DFT results

At the r2SCAN level, ScMn4P2 (P42/mnm) shows a mean atomic volume of 13.5 Å³ per atom.
According to r2SCAN, Mg3Be2Si5N10 (P1, triclinic) has a mean atomic volume of 9.7 Å³ per atom.
At the r2SCAN level, CsBaBr3 (Cmcm) shows a mean atomic volume of 43.7 Å³ per atom.
At the r2SCAN level, Cs2Ag2F9 (P422, tetragonal) shows a mean atomic volume of 21.6 Å³ per atom.
According to r²SCAN+rVV10, Na2CuNiCl6 (P21/c) has a mean atomic volume of 19.6 Å³ per atom.
In the lab, LiIO3 (P63) shows a volume of 13.44 Å³/atom (diffraction). According to r2SCAN, LiIO3 (P6_3, hexagonal) has a mean atomic volume of 13.4 Å³ per atom.
As measured, YNi2Si2 (I4/mmm) has a volume of 14.97 Å³/atom (diffraction). At the r2SCAN level, YNi2Si2 (I4/mmm, tetragonal) shows a mean atomic volume of 14.8 Å³ per atom.
Measurements on LaCu2In (Fm-3m) find a volume of 20.14 Å³/atom (diffraction). According to PBE, LaCu2In (Fm-3m, cubic) has a mean atomic volume of 20.6 Å³ per atom.
According to optB86b-vdW, NbRuSb half-Heusler has a mean atomic volume of 19.5 Å³ per atom.
According to r2SCAN, La6OsGa2 (Immm, orthorhombic) has a mean atomic volume of 30.4 Å³ per atom.
At the r2SCAN level, Ca2ThMn4Si4 (I4mm, tetragonal) shows a mean atomic volume of 19.2 Å³ per atom.
At the r²SCAN+rVV10 level, CsNaSnO3 (Cmcm, orthorhombic) shows a mean atomic volume of 16.9 Å³ per atom.
At the r2SCAN level, TaRuP (Pnma) (no spin) shows a mean atomic volume of 13.9 Å³ per atom.
At the PBE level, PbICl (Pnma, orthorhombic) shows a mean atomic volume of 36.1 Å³ per atom.
When NaHSO4·H2O (Cc) is measured, the volume is 10.83 Å³/atom (diffraction). At the r2SCAN level, NaHSO4·H2O (Cc) shows a mean atomic volume of 10.9 Å³ per atom.
At the r²SCAN+rVV10 level, AuGaO2 (R-3m) shows a mean atomic volume of 11.9 Å³ per atom.
According to r2SCAN, BaLaTi2O6 (P4/mmm, tetragonal) has a mean atomic volume of 12.5 Å³ per atom.
At the r2SCAN level, Ti2GeC MAX phase (P6_3/mmc, hexagonal) shows a mean atomic volume of 13.3 Å³ per atom.
At the r2SCAN level, BaMn2(PO4)2 (P-3) shows a mean atomic volume of 15.9 Å³ per atom.
According to r2SCAN, CaIn2Te4 (Cccm, orthorhombic) has a mean atomic volume of 34.9 Å³ per atom.
In experiments on Rh2Ge (Pnma), the volume is 13.73 Å³/atom (diffraction). At the r2SCAN level, Rh2Ge (I4/mmm, tetragonal) shows a mean atomic volume of 13.9 Å³ per atom.
At the r2SCAN level, Ti4MnBeSi2 (I4/mcm, tetragonal) shows a mean atomic volume of 14.2 Å³ per atom.
Measurements on BeAl2O4 (Pnma) find a volume of 8.14 Å³/atom (diffraction). According to HSE06, chrysoberyl (BeAl2O4) has a mean atomic volume of 8.1 Å³ per atom.
According to r²SCAN+U, CsFeCrF6 (Imma) has a mean atomic volume of 15.8 Å³ per atom.
At the r²SCAN+U level, Rb2CuCoF6 (Cmmm) shows a mean atomic volume of 14.0 Å³ per atom.
According to r2SCAN, Nb2MnB2 (P4/mbm, tetragonal) has a mean atomic volume of 11.5 Å³ per atom.
At the r²SCAN+D4 level, H2Cl2O5 (P2_1/m, monoclinic) shows a mean atomic volume of 14.3 Å³ per atom.
At the PBE level, LiSi2B (I-42d, tetragonal) shows a mean atomic volume of 13.3 Å³ per atom.
At the r²SCAN+rVV10 level, MgAu8Sb (P4/m, tetragonal) shows a mean atomic volume of 17.9 Å³ per atom.
According to r²SCAN+rVV10, Rb2PtAl2S5 (Imm2, orthorhombic) has a mean atomic volume of 24.9 Å³ per atom.
At the r²SCAN+rVV10 level, Lu2HgSe4 (P2/m, monoclinic) shows a mean atomic volume of 27.5 Å³ per atom.
Measurements on SeBr4 (P31c) find a volume of 34.18 Å³/atom (diffraction). According to r²SCAN+D4, SeBr4 (I-43m, cubic) has a mean atomic volume of 31.9 Å³ per atom.